Computed values

formula  symmetry  system  functional  result  experiment
MgSiN2  P3m1  on the lattice of MgGeN2  PET-MAD-S 1.6 (machine-learned potential)  lowest optical phonon at the zone centre (negative if imaginary) 233.0 cm⁻¹  -
AlWN2  Imm2  -  PET-OMat-S (machine-learned potential)  lowest optical phonon at the zone centre (negative if imaginary) 196.9 cm⁻¹  -
ZrSiN2  P4/mmm  -  MACE-MPA-0 (machine-learned potential)  lowest optical phonon at the zone centre (negative if imaginary) -519.1 cm⁻¹  -
TiO2-II  Pbcn  -  PBE  lowest optical phonon at the zone centre (negative if imaginary) 132.1 cm⁻¹; mean electronic relative permittivity 7.439; long-wavelength refractive index (mean over directions) 2.728  TiO2 (P42/mnm): electronic permittivity 6.34 (average over crystal directions); TiO2 (anatase, I41/amd): refractive index 2.6 (at 589 nm, natural mineral)